Formula  Space group  Case  Method  Bulk modulus B [GPa]  measured
cubic scandium(III) nitride (ScN)  Fm-3m  on the lattice of InN  LDA  130  ScN (Fm-3m): bulk modulus = 221 GPa (powder, synchrotron XRD in a diamond anvil cell to 53.9 GPa)